First-principles data

## domeykite (Cu3As), (100)-oriented surface
r²SCAN results
vacuum work function: 4.86 eV

## ThNiAuGaAl(112) (space group P4/nmm, no. 129)
r²SCAN results
adsorption energy of intact NH3 (r²SCAN): -1.14 eV

## LiMgN (space group Pnma)
HSE results
calculated energy gap: 3.45 eV
expt.: LiMgN (alloy, Fm-3m): band gap 3.2 eV (photoacoustic spectroscopy)

## LiMg2AlS4 (space group Pmn21, no. 31), neutral vacant magnesium site (Vac(Mg))
r²SCAN results
vacancy-induced change in total magnetic moment: 2 Bohr magnetons

## MgScO(BO3) (space group Pnma)
r2SCAN+rVV10 results
crystallographic density D_x: 3.39 g cm⁻³
signed distance to the hull of all other phases (positive above): -11 meV atom⁻¹
E_coh: 6.64 eV per atom
expt.: density 3.325 g/cm³ (warwickite, X-ray diffraction)

## Ba4La(BO3)3Te (space group C2221, no. 20)
r2SCAN+rVV10 results
calculated energy gap: 3.25 eV

## Y5Zr2BCl12 (space group P-1, no. 2)
r2SCAN+rVV10 results
formation energy: -2.19 eV per atom

## Cu2SiO3 (space group Immm, no. 71)
r²SCAN results
magnetization M: 0.00 μ_B/atom